Simulation summary

TlScLi2S2Se2 in P1, triclinic was studied in GW (G₀W₀@r2SCAN), where its calculated bandgap energy equals 3.1 eV. CdGeAs2 in I-42d, tetragonal (in the unit cell of ZnGeAs2) was studied in HISS, where its calculated bandgap energy equals 1.7 eV. Experimentally, unstrained CdGeAs2 (I-42d) has a band gap of 0.54 eV (298 K). TlPbRbBr6 in P312, trigonal was studied in DD-r2SCANH, where its calculated bandgap energy equals 3.3 eV. Within DFT-r2SCAN, VAg3S2Se2 in Cmm2, orthorhombic (in the unit cell of Na3VS2Se2) is found to have a calculated bandgap energy of 0.7 eV. CdCl2 in P-3m1, trigonal was studied in mTASK, where its calculated bandgap energy equals 6.1 eV. As measured, CdCl2 (R-3m) has a band gap of 6.4 eV (single crystal, near-normal-incidence reflectance). Within DFT-HSE06, SrCO3 in Imm2, orthorhombic is found to have a calculated bandgap energy of 6.3 eV. Zn3Cd2O5 in Cm, monoclinic was studied in DFT (LDA) (remark: doubtful: the gap is so narrow that the bands may be crossed or inverted), where its calculated bandgap energy equals 0.1 eV. In experiments on Cd0.4Zn0.6O (alloy, wurtzite, P63mc), the optical gap is 2.95 eV (direct, electrodeposited polycrystalline film, optical transmission). ZrHfO4 in P-4m2, tetragonal (at a pressure of 10 GPa) was studied in Hartree-Fock, where its calculated bandgap energy equals 14.8 eV.